Sr$_2$Pb$_4$O$_4$Br$_3$Cl in P1, triclinic by rev-vdW-DF2 → volume 25 Å³ per atom
TaNbP2 in Pm by r2SCAN → volume 15 Å³ per atom
Ir$_2$Rh in P$\bar{3}$m1, trigonal by PET-OMAD-S (machine-learned potential) → volume 14 Å³ per atom
Ba$_6$RuOsN$_6$O in R3, rhombohedral by SevenNet-0 (machine-learned potential) → volume 22 Å³ per atom
NbAsO$_5$ in P4/n, tetragonal by r2SCAN → volume 13 Å³ per atom
RhAuCu$_2$ in P4/mmm, tetragonal by LDA → volume 13 Å³ per atom
ordered Ge$_{0.375}$Sn$_{0.125}$Si$_{0.5}$ in Cm, monoclinic by r2SCAN → volume 23 Å³ per atom
Y5Au4Al in P4/mmm by LDA → volume 22 Å³ per atom
Ga$_6$Al$_4$As$_3$NP$_6$ in C2, monoclinic by PET-OMAD-S (machine-learned potential) → volume 20 Å³ per atom
Mn2CoGe in F-43m by PBEsol (remark: doubtful) → volume 11 Å³ per atom
NiPdAuZn in Pmmm, orthorhombic by HSE06 (remark: doubtful: the cell isn't fully relaxed) → volume 15 Å³ per atom
α-OsP$_4$ by HSE06 → volume 15 Å³ per atom
Sr$_2$ZnO$_3$ in C2/c, monoclinic by PET-OMat-S (machine-learned potential) → volume 16 Å³ per atom
Ag$_2$HgSnS$_3$Te in Cm, monoclinic by HSE06 → volume 27 Å³ per atom
Fe$_3$Al$_2$Si$_3$ in P$\bar{1}$, triclinic by r2SCAN → volume 12 Å³ per atom [experiment: volume = 12.54 Å³/atom (293 K, diffraction)]
MgY2HfO6 in P21/c by r2SCAN+D3(BJ) → volume 12 Å³ per atom